Simulation summary

normal spinel magnesium aluminium oxide, Al self-interstitial by the study of a defect in DD-RSH-CAM (on r2SCAN's structures) => defect's deepest level by DD-RSH-CAM, from the nearer band edge 2.67 eV
BiS2 (C2/m) by DD-r2SCANH with spin-orbit coupling => computed band gap 1.25 eV [experimental value: band gap = 1.1 eV (monoclinic high-pressure phase, powder, UV-Vis-NIR spectroscopy)]